Simulation summary

We ran r2SCAN+rVV10 on InGa3Se5(11-23) (space group P3m1, no. 156) and found that its surface energy is 0.62 J/m2. We ran r2SCAN+rVV10, against HSE06's band edges on the point defect H_i in CdBe4Te5 (space group I-4, no. 82) and found that its defect's donor level, below the conduction-band bottom is 1.91 eV, its defect's acceptor level, above the valence-band top is 0.94 eV, its defect's deepest level, from the nearer band edge is 0.94 eV and its formation energy of interstitial H⁺ at the valence-band top is 1.28 eV. When Mg on Al's site in Zn2AlSbTe2 (space group Cc) is calculated with the study of a defect (r2SCAN+rVV10, against HSE06's band edges), the defect's formation energy in mid-gap, under the growth that favours it is 0.28 eV. When PbCu2O3 (space group C2/m, no. 12) is calculated with r2SCAN+U+rVV10, the density is 7.36 g/cm³. When HgAl2SiO6 (space group C2, no. 5) is calculated with r2SCAN, the density is 5.80 g/cm³, the energy above competing phases is 51 meV/atom and the cohesive energy is 5.53 eV/atom. We ran r2SCAN on K2WO4(20-1) (space group C2/m, no. 12) and found that its ionization energy is 5.13 eV. We ran HSE06 on Rb2Zn2O3 (space group C2/m, no. 12) and found that its computed least direct gap is 3.02 eV, its computed band gap with spin-orbit coupling is 3.02 eV, its density is 4.97 g/cm³ and its energy above competing phases is 20 meV/atom. We ran the study of adsorption in HSE06 (starting from r2SCAN's structures) on PbAs2O6(110) (space group C2/c, no. 15) and found that its adsorption energy of H by HSE06 is 0.61 eV. When SrCaS2(110) (space group P4/mmm, no. 123) is calculated with r2SCAN+rVV10, the surface energy is 0.56 J/m2. We ran r2SCAN on Ni2PtGa3 (space group Cmmm, no. 65) and found that its computed band gap is 0.00 eV. When ScB2C (space group P42/mbc, no. 135) is calculated with r2SCAN, the net magnetic moment is 0.00 μB/atom. When the (210) surface of Li2NiAl (space group F-43m) (no spin) is calculated with r2SCAN, the work function is 3.26 eV. We ran r2SCAN on BeGeSi2As2 (space group Cmc21, no. 36) and found that its density is 4.03 g/cm³, its energy above competing phases is 30 meV/atom and its cohesive energy is 3.95 eV/atom. In experiments on Ti2PTe2 (rhombohedral tetradymite type, R-3m), the band gap is 0 eV (metallic, no gap). When Ti2PTe2 (space group P63/mmc, no. 194) is calculated with r2SCAN+rVV10, the computed band gap is 0.00 eV. We ran r2SCAN on YMn2B2C (space group I4/mmm, no. 139) and found that its largest atomic moment is 3.01 μB, its magnetisation is 0.00 T, its size of the spin polarisation at Fermi level is 0.00 % and its lead of parallel spins over the best other order is -64 meV per magnetic atom. When NaNi2AlO6 (space group Pmm2, no. 25) is calculated with r2SCAN+U+rVV10, the computed band gap is 1.91 eV. When CsPt5InTe2 (space group P4/mmm) is calculated with r2SCAN, the surface energy of the lowest termination of the easiest face is 0.26 J/m². We ran r2SCAN+rVV10 on Pt15Hg2Pb4Bi8Te2 (space group R-3m, no. 166) and found that its formation energy is -0.23 eV/atom. When SnGe4Si5(213) (space group I-4, no. 82) is calculated with r2SCAN (remark: may be polar), the surface energy is 1.34 J/m2. We ran r2SCAN on Hf2AlSi3 (space group Amm2, no. 38) and found that its formation energy is -0.56 eV/atom. We ran r2SCAN on MoRe2B (space group Cmcm) and found that its net magnetic moment is 0.00 μB/atom. When CsTa9GaTe4 (space group P4/mmm) is calculated with a learned potential, on a structure that the potential relaxed and DFT didn't, the volume by a learned potential, on a structure that it relaxed and DFT didn't is 23.56 Å³ per atom, the formation energy by a learned potential, on a structure that it relaxed and DFT didn't is -0.249 eV per atom and the energy above rivals by a learned potential, on a structure that it relaxed and DFT didn't is 142 meV per atom. When BiGaO4 (space group P2/c, no. 13) (spin-unpolarized) is calculated with r2SCAN, the volume is 11.5 Å³/atom. When MgZn3Te4 (space group I-42m) is calculated with r2SCAN+rVV10, the formation energy is -0.64 eV/atom.